## Ni2MnFe (Pmm2)
HSE06 hybrid DFT results
magnetic moment per atom: 1.97 Bohr magnetons per atom

## C14H16Ag2N6O8 (P-1), at 4 GPa
rVV10 results
V/N: 8.6 Å³ per atom
observed: C14H16Ag2N6O8 (P-1) at ambient pressure: volume 9.93 Å³/atom (173 K, diffraction)

## LuCu2Ni2In (P-4m2)
r2SCAN meta-GGA results
E_f: -0.34 eV/atom

## C6H9NO4S (P21/c), at 2 GPa
HSE06+D3 results
V/N: 8.8 Å³ per atom
observed: C6H9NO4S (P21/c) at ambient pressure: volume 9.81 Å³/atom (223 K, diffraction)

## HfTiIr4Zn2 (I4mm)
PET-OMat-S (machine-learned potential) results
compression modulus: 207 GPa

## Zr3S2Te4 (P3m1)
HSE06+D3(BJ) results
computed bandgap energy: 0.00 eV

## GdMnRuGe2 (I-4m2), +3% biaxial strain in the (001) plane, other dimensions held
PET-OMat-S (machine-learned potential) results
strain energy Es: 21.89 meV/atom
avg. in-plane stress (+ = tension): 6.066 GPa

## CrPt4Au3 (I4/mmm), on the lattice of CrPt4Cu3
r2SCAN meta-GGA results
density of states within about 0.2 eV of the Fermi energy: 0.511 states/eV per atom
near-EF spin polarization: 31.80 %
maximum local spin moment: 2.901 Bohr magnetons